Calculated properties

[DFT (PBEsol)] TaVIr2O8 [Immm, #71], (001) biaxial strain, ε = +0.5% (remark: without LO-TO splitting): highest phonon wavenumber at q = 0 (without LO–TO splitting) = 791 cm⁻¹
[PET-OMat-S (machine-learned potential)] ScHfZr3 [Cm, #8], (001) plane strained biaxially by +2.4%, remaining dimensions unchanged (remark: without LO-TO splitting): highest phonon wavenumber at q = 0 (without LO–TO splitting) = 170 cm⁻¹
[DFT (PBEsol)] Na2TaBiO6 [R3, #146] (remark: without LO-TO splitting): highest phonon wavenumber at q = 0 (without LO–TO splitting) = 802 cm⁻¹
[MACE-MPA-0 (machine-learned potential)] pyrite-type GeN2 [Pa-3, #205] (remark: without LO-TO splitting): highest phonon wavenumber at q = 0 (without LO–TO splitting) = 572 cm⁻¹
[hybrid DFT (HSE06)] CaFe2SiP [I4mm, #107] (remark: without LO-TO splitting): highest phonon wavenumber at q = 0 (without LO–TO splitting) = 446 cm⁻¹
[DFT (r2SCAN)] Ba2CaWO6 (barium calcium tungsten oxide) [C2/m, #12], -2% strain applied along the [001] axis (remark: without LO-TO splitting): highest phonon wavenumber at q = 0 (without LO–TO splitting) = 840 cm⁻¹; vs measured: unstrained Ba2CaWO6 (I4/m): highest zone-centre phonon 834 cm⁻¹ (powder, Raman)
[PET-OMat-S (machine-learned potential)] Al5As4Sb [I-4m2] (remark: without LO-TO splitting): highest phonon wavenumber at q = 0 (without LO–TO splitting) = 373 cm⁻¹
[BLYP+D3(BJ)] CClF3 (R-13) [Cmc21, #36] (remark: without LO-TO splitting): highest phonon wavenumber at q = 0 (without LO–TO splitting) = 1074 cm⁻¹
[DFT (r2SCAN)] beta-Al2TiO5 [Cmcm], -1% uniaxial strain along [001] (remark: without LO-TO splitting): highest phonon wavenumber at q = 0 (without LO–TO splitting) = 901 cm⁻¹
[DFT (PBEsol)] HfTiAu2 [P4mm, #99] (remark: without LO-TO splitting): highest phonon wavenumber at q = 0 (without LO–TO splitting) = 254 cm⁻¹
[DFT (PBEsol)] LiCaRuGa3 [R3m], +1.5% biaxial strain in the (0001) plane, other dimensions held (remark: without LO-TO splitting): highest phonon wavenumber at q = 0 (without LO–TO splitting) = 346 cm⁻¹
[DFT (PBEsol)] GaAl2Sb3 [Immm, #71] (remark: without LO-TO splitting): highest phonon wavenumber at q = 0 (without LO–TO splitting) = 238 cm⁻¹
[DFT (r2SCAN)] PoAlGaS4 [I-4, #82] (remark: without LO-TO splitting): highest phonon wavenumber at q = 0 (without LO–TO splitting) = 475 cm⁻¹
[PET-MAD-S 1.6+D3(BJ) (machine-learned potential)] NaGeSb [P3m1] (remark: without LO-TO splitting): highest phonon wavenumber at q = 0 (without LO–TO splitting) = 220 cm⁻¹
[hybrid DFT (HSE06)] CaAu2P [Cm, #8] (remark: without LO-TO splitting): highest phonon wavenumber at q = 0 (without LO–TO splitting) = 344 cm⁻¹
[SevenNet-0 (machine-learned potential)] VNbW2C2 [Pm, #6] (remark: without LO-TO splitting): highest phonon wavenumber at q = 0 (without LO–TO splitting) = 636 cm⁻¹
[DFT (LDA)] BaMg2In2 [I4/mmm, #139], fixed BaMg2Au2 cell (remark: without LO-TO splitting): highest phonon wavenumber at q = 0 (without LO–TO splitting) = 291 cm⁻¹
[GFN1-xTB (tight binding)] Sn2Si3Ge3 [Pm] (remark: without LO-TO splitting): highest phonon wavenumber at q = 0 (without LO–TO splitting) = 370 cm⁻¹
[DFT (LDA)] Pb2Cd2SeSTe2 [Pm] (remark: without LO-TO splitting): highest phonon wavenumber at q = 0 (without LO–TO splitting) = 186 cm⁻¹
[MACE-MPA-0 (machine-learned potential)] Mg2PtPd [P4/mmm, #123] (remark: doubtful: it relaxed to a cell whose proportions differ from the given one's by over 8%; without LO-TO splitting): highest phonon wavenumber at q = 0 (without LO–TO splitting) = 300 cm⁻¹
[SevenNet-0 (machine-learned potential)] Cd2Zr3O8 [C2/m, #12] (remark: without LO-TO splitting): highest phonon wavenumber at q = 0 (without LO–TO splitting) = 619 cm⁻¹
[DFT (r2SCAN)] Nb3NiMo4 [P4/mmm, #123] (remark: without LO-TO splitting): highest phonon wavenumber at q = 0 (without LO–TO splitting) = 253 cm⁻¹
[N12] NaAlI4 (sodium aluminum iodide) [I-4, #82] (remark: without LO-TO splitting): highest phonon wavenumber at q = 0 (without LO–TO splitting) = 336 cm⁻¹
[DFT (PBEsol)] MoCrB2 [Amm2, #38] (remark: without LO-TO splitting): highest phonon wavenumber at q = 0 (without LO–TO splitting) = 786 cm⁻¹